Simulation summary

SnO (tin(II) oxide) [P2_13] by HSE06 -> volume 18 Å³/atom; vs measured: SnO (P4/nmm): volume = 17.48 Å³/atom (diffraction)
Na2Mg2SbAs [P4mm], 1/1 superlattice by r2SCAN+rVV10 -> formation energy -0.7 eV/atom